Li2TaO3 (C2/m) was studied in r²SCAN, where its average electron effective mass equals 1.65 mₑ.
Within HLE17, DySI (Pmmn) (remark: not the ground state) is found to have a magnetic moment per atom of 1.67 Bohr magnetons per atom.
A (11-20) slab of IrF3 (iridium trifluoride) (R-3c, #167) (9.9 Å slab) was studied in GGA-PBEsol, where its surface formation energy equals 1.24 J/m^2.
Within GGA-PBEsol, NbCrP (10-10) (P-62m, #189) (5.5 Å slab) is found to have a surface formation energy of 2.75 J/m^2.
Within HSE, B2NP (100) (Pmn21, #31) (4.3 Å slab) is found to have an average nearest-neighbor distance ⟨d_NN⟩ of 1.592 Å, a slab thickness between the outermost nuclei of 3.527 Å and a min. internuclear distance of 1.438 Å.
The neutral Ru vacancy (V_Ru) (8-fold site) in Nb2Ru3Al (P4/mmm, #123) (24-site supercell) was studied in GGA-PBEsol, where its density of states N(E) averaged over approximately E_F ± 0.4 eV equals 0.543 states/eV per atom.
CrCo2Zn2 (I4/mmm, #139) was studied in DFT-LDA, where its density of states N(E) averaged over approximately E_F ± 0.4 eV equals 0.763 states/eV per atom.
A sheet of Zr3TiS8 was studied in BEEF-vdW, where its calculated largest spacing between adjacent energy levels near the Fermi level equals 0.844 eV and its calculated electronic gap between occupied and empty levels equals 0.844 eV.
Within r²SCAN, Zr3C (11-20) (R-3m, #166) (4.9 Å slab) is found to have a WF of 3.19 eV.
Within GGA-PBEsol, VPtGa (110) (I4mm, #107) (9.8 Å slab) is found to have a surface formation energy of 1.97 J/m^2.
Ge substituting for As in Ta5As2P3 (P-6m2) (1 in 6) was studied in HSE, where its density of states N(E) averaged over approximately E_F ± 0.4 eV equals 0.191 states/eV per atom.
Fe6CoPd5 (Immm, #71) was studied in r²SCAN, where its magnetic moment per atom equals 1.85 Bohr magnetons per atom.
ZrPt5Zn4 (P4/mmm, #123) was studied in r²SCAN, where its density of states N(E) averaged over approximately E_F ± 0.2 eV equals 0.343 states/eV per atom.
Within HSE, the (010) surface of TbSeO3Cl (Pnma) (7.0 Å film) is found to have a magnetic moment per atom of 1.00 Bohr magnetons per atom.
PbBrI (P-62m, #189) was studied in HSE, where its formation energy equals -0.86 eV/atom.
A Hf-on-Ti substitution (Hf_Ti) in TiV5W2 (I4/mmm, #139) (sublattice concentration 1/4) was studied in GGA-PBEsol, where its substitution energy E_sub equals 0.63 eV.
Bi4O7 (P-1, #2) was studied in r²SCAN, where its median optical excitation energy equals 6.047 eV.
A S-on-O substitution (S_O) in YbBi2O4I (P4/mmm, #123) (sublattice concentration 1/16) was studied in r²SCAN (remark: doubtful: two programs disagree under PBEsol), where its density of states N(E) averaged over approximately E_F ± 0.4 eV equals 1.421 states/eV per atom.
VNbO4 (001) (I41/a, #88) (10.1 Å slab) was studied in PBEsol+DMFT, where its maximum long-time d-shell magnetic moment in the paramagnetic phase equals 1.933 μB and its largest instantaneous d-shell magnetic moment equals 2.145 μB.
Within r²SCAN, a Cd-on-Y substitution (Cd_Y) in YB4 (yttrium tetraboride) (P4/mbm, #127) (sublattice concentration 1/8) is found to have a length of lattice vector a of 7.108 Å, a lattice constant c of 4.037 Å, an avg. dopant–NN distance (18 neighbors) of 2.917 Å and a volumetric strain based on volume per atom of 0.617 %.
Within DD-r2SCANH, an Y-on-Ta substitution (Y_Ta) in Ta2O5 (tantalum(V) oxide) (Cmmm, #65) (sublattice concentration 1/8) is found to have a calculated largest spacing between adjacent energy levels near the Fermi level of 3.050 eV, a calculated electronic gap between occupied and empty levels of 0.993 eV, a net spin magnetic moment per cell of 2 μB and a largest local magnetic moment (spin contribution) of 0.625 μB. In the lab, undoped Ta2O5 (phase not stated) shows a band gap of 4.0 eV.
Within SevenNet-l3i5 (machine-learned potential), the (110) surface of V3Mo (Cmcm) (14.6 Å film) is found to have a surface formation energy of 3.01 J/m^2.
Within CAM-B3LYP, a Rh-on-Ga substitution (Rh_Ga) in wolframite-type gallium tantalate (P2/c, #13) (sublattice concentration 1/4) is found to have a calculated largest spacing between adjacent energy levels near the Fermi level of 6.819 eV and a calculated electronic gap between occupied and empty levels of 6.819 eV. As measured, undoped GaTaO4 (P2/c) has a band gap of 4.61 eV (powder, diffuse reflectance).
Within r2SCAN+rVV10+SOC, a vanadium-on-Nb substitution in NbReS4 (P-1, #2) (sublattice concentration 1/6) (remark: doubtful: it includes the strain energy of another functional's geometry) is found to have a substitution energy E_sub of 0.44 eV.